Simulation summary

Task: estimate the DFT-LDA result for rhombohedral HfMoS$_{4}$ (space group R3m, rhombohedral) (remark: doubtful: it includes the strain energy of another functional's geometry).
Answer: energy of formation -1.2 eV/atom

Q: What does r2SCAN meta-GGA give for cubic BeMg$_{3}$Te$_{4}$ (space group P$\bar{4}$3m, cubic)?
A: The energy of formation is -0.9 eV/atom.

Q: What does PET-MAD-S 1.6+D3(BJ) (machine-learned potential) give for triclinic Au$_{2}$AsPSe$_{8}$ (space group P1, triclinic)?
A: The energy of formation is 0.0 eV/atom.

Q: What does BLYP give for LaYO4 (space group Cm)?
A: The energy of formation is -3.1 eV/atom.

Task: estimate the r2SCAN+D3(BJ) result for monoclinic VW$_{2}$N$_{3}$ (space group Cm, monoclinic).
Answer: energy of formation -0.7 eV/atom

Task: estimate the vdW-DF-cx result for tetragonal ordered Sn$_{0.5}$Ge$_{3.5}$C (space group I$\bar{4}$m2, tetragonal).
Answer: energy of formation 0.5 eV/atom

Task: estimate the SOGGA result for CuAl$_{2}$O$_{4}$ spinel.
Answer: energy of formation -2.3 eV/atom
Experiment gives it a formation enthalpy of -1824 kJ/mol (powder, DSC of the reaction with CO).

Q: What does HSE06 hybrid DFT give for YZn2Ge (space group Amm2) (remark: doubtful: it includes the strain energy of another functional's geometry)?
A: The energy of formation is -0.4 eV/atom.